We ran DFT-r2SCAN on Co12NbTaTi2 [P4/mmm] (uniaxial strain ε = +0.8% along [100]) and found that its average DOS within approximately ±0.4 eV of the Fermi level is 1.011 states/eV per atom, its energy difference ΔE with respect to the unstrained lattice is 0.529 meV per atom and its uniaxial tensile stress (negative in compression) is 2.031 GPa.

We ran DFT-PBEsol on NiCuCo4Ti2 [P4/mmm] (P = 10 GPa) and found that its unit-cell parameter a is 3.564 angstrom, its lattice parameter c is 13.59 angstrom, its ρ is 8.730 g/cc, its average distance from each atom to its closest neighbor is 2.455 angstrom and its mean bond length between the Ni site and its 12 nearest neighbours is 2.482 angstrom.

We ran DFT-PBEsol on MnTiF6 [Fm-3m] (-0.5% biaxial strain in the (111) plane) and found that its unit-cell parameter a is 7.896 angstrom, its ρ is 2.925 g/cc, its average distance from each atom to its closest neighbor is 1.900 angstrom, its minimum first-shell coordination distance d_min of Mn is 2.073 angstrom, its distance from manganese to the furthest atom in its first coordination sphere is 2.073 angstrom and its strain perpendicular to the (111) plane is 0.717 %. As measured, unstrained MnTiF6 (VF3 type, R-3c) has a density of 3.09 g/cm³ (powder, X-ray density).

We ran RS-DDH on FeC6Sn2N6 [P-3] and found that its calculated Eg^dir is 5.398 eV.

We ran DFT-PBEsol on PbSnIn2Ag8Sb4 [Cmmm] (remark: doubtful) and found that its average DOS within approximately ±0.4 eV of the Fermi level is 0.344 states/eV per atom.

When RuLuSr2O6 [P4/mmm] is calculated with vdW-DF2 (remark: not the ground state), the average DOS within approximately ±0.2 eV of the Fermi level is 0.377 states/eV per atom and the highest spin magnetic moment among all atomic sites is 1.694 μB. When RuLuSr2O6 (P21/c) is measured, the ordered moment is 2.1 μB (powder, for Ru, neutron diffraction).

We ran TM on Pd5PbSb [P4/mmm] and found that its average DOS within approximately ±0.2 eV of the Fermi level is 0.450 states/eV per atom.

We ran AK13 on ScK2H5 [P4/mmm] (remark: doubtful) and found that its average electron effective mass is 2.61 m0.